PBEsol gives Fr₂Cu₂TiTe₄ [C222] (remark: doubtful) an εs of 10.5.

HSE06 predicts that Si₇C [I-42m] (under 5 GPa) has a theoretical band gap of 0.93 eV.

HSE06 gives ordered CdS₀.₂Te₀.₈ [R3m] (uniaxially strained by +1.6% along [1-100]) a theoretical minimum direct band gap of 1.105 eV, a strain energy per atom of 1.124 meV atom⁻¹ and a uniaxial tensile stress (negative in compression) of 0.682 GPa.

HSE06 gives La₂Cu [P-3m1] a bulk elastic modulus of 32 GPa.

rVV10 predicts that Hg₂PI₂ [P-1] has a bulk elastic modulus of 19 GPa.

PBEsol predicts that ordered ZnSe₀.₁₂₅Te₀.₈₇₅ [P3m1] (-1% equibiaxial strain in (10-10)) has a lowest zone-center optical phonon frequency (negative if imaginary) of 20.18 cm^-1.

TASK predicts that ordered Mg₀.₂₅Zn₀.₇₅O [P-43m] (under 4 GPa) has a theoretical minimum direct band gap of 2.842 eV. Measurements on Mg0.25Zn0.75O (alloy, wurtzite, P63mc) find a band gap of 3.8 eV (film, 300 K, optical absorption).

r²SCAN+D3(BJ) gives ordered CdGe₀.₅Si₀.₅N₂ [I-4] a lowest zone-center optical phonon frequency (negative if imaginary) of 123.9 cm^-1, an orientationally averaged electronic relative permittivity εr,∞ of 5.642, an isotropically averaged refractive index n(λ → ∞) of 2.375 and a birefringence Δn (ne − no) of -0.048.

PBEsol gives PbZn₃TeSeS₂ [Pm] a ΔHf of -0.49 eV/atom.

PBEsol gives TlAlPAs [R3m] (keeping the InAlPAs lattice) (remark: without LO-TO splitting) an ω_max(Γ) of 440 cm^-1.

PBEsol predicts that Ni₂CuIn₃ [Cmmm] (remark: without LO-TO splitting) has an ω_max(Γ) of 247 cm^-1.

SOGGA gives Cd₂Sn₃O₈ [C2/m] (remark: doubtful) an orientationally averaged electronic relative permittivity εr,∞ of 4.412 and an isotropically averaged refractive index n(λ → ∞) of 2.101.

OFR2 gives TiRuGe [P-6m2] a theoretical band gap of 0.00 eV.

PET-OMat-S (machine-learned potential) gives Gd₃MoO₆ [R-3] a Voigt–Reuss–Hill shear modulus of 52.05 GPa, a modulus of elasticity (Hill average) of 138.4 GPa, an elastic stiffness coefficient c11 of 222.0 GPa, an elastic stiffness coefficient c12 of 93.30 GPa, an elastic stiffness coefficient c13 of 108.2 GPa and an elastic stiffness coefficient c33 of 165.5 GPa.

HSE06 gives Zn₇Se₄S₂Te [Cm] a density ρ of 4.988 g cm⁻³, a mean distance to the closest neighbouring atom of 2.417 angstrom, an a-axis length of 28.73 angstrom, a b of 4.023 angstrom, a c of 5.672 angstrom and a lattice angle β of the conventional cell of 101.4 degrees.

PBEsol predicts that Sr₂Zn₂BiSbF₂ [P4mm] has a ΔHf of -1.73 eV/atom.